Relaxed structures from a DFT study of As on Y's site in YOF (R-3m)

They can include metastable forms and reference structures, such as a clean host or a free molecule. Learned potentials proposed many of the starting structures, and made any amorphous part.

A periodic cell (AsF22O22Y21, charge -1, atomic moments summing to 0.6 μB), relaxed in r2SCAN with forces of up to 0.11 eV/Å left:
66
Lattice="7.5924 -6.5752 0 -7.5924 -2.1917 6.2998 -1.8981 -7.6711 -6.2998" pbc="T T T"
F -0.081 -8.738 -5.575
Y 3.745 -13.145 -4.653
Y 1.924 -9.864 -4.579
Y -1.893 -9.939 -4.521
O 0.074 -10.964 -4.025
O 3.807 -11.015 -4.005
O -1.917 -7.664 -3.919
O -1.9 -10.125 -2.367
O 0.236 -6.503 -2.367
O 0.008 -13.167 -2.285
O 1.959 -9.864 -2.319
O 5.681 -9.839 -2.328
O -3.818 -6.628 -2.303
As -2.039 -7.236 -2.12
Y 5.702 -7.672 -1.761
Y -3.793 -10.95 -1.736
Y 0.007 -10.937 -1.732
Y 3.821 -10.936 -1.728
Y -5.72 -7.725 -1.721
Y 1.923 -7.692 -1.737
Y -0.021 -4.399 -1.739
F 1.929 -12.08 -0.73
F -5.758 -12.043 -0.674
F -7.577 -8.785 -0.694
F 3.841 -8.769 -0.671
F -0.02 -2.205 -0.701
F -1.887 -12.145 -0.639
F -3.997 -8.878 -0.609
F 0.166 -8.85 -0.638
F 1.939 -5.438 -0.642
F -1.912 -5.174 -0.507
F -1.887 -14.344 0.693
F -3.764 -11.048 0.674
F -0.006 -11.006 0.672
F -5.747 -7.626 0.707
F 1.939 -7.631 0.692
F 5.744 -7.648 0.702
F -3.912 -4.362 0.706
F 0.068 -4.362 0.743
F 3.837 -4.383 0.668
F -1.912 -7.635 0.817
Y -1.9 -12.072 1.716
Y -7.519 -8.75 1.739
Y -3.76 -8.754 1.689
Y 3.77 -8.777 1.728
Y -0.035 -8.737 1.672
Y -5.727 -5.459 1.728
Y -1.918 -5.498 1.746
Y 1.905 -5.476 1.746
O -5.641 -9.889 2.227
O -1.893 -9.881 2.267
O 1.845 -9.844 2.288
O -7.62 -6.563 2.283
O -3.841 -6.56 2.296
O 0.014 -6.555 2.3
O 3.813 -6.567 2.294
O -1.957 -3.302 2.254
O -3.779 -8.766 3.997
O -0.024 -8.751 4.005
O -5.724 -5.47 3.995
O -1.922 -5.491 4.03
O -3.84 -2.216 3.969
Y -3.834 -6.575 4.544
Y -0.002 -6.562 4.555
Y -5.734 -3.287 4.553
F -1.913 -7.674 5.612
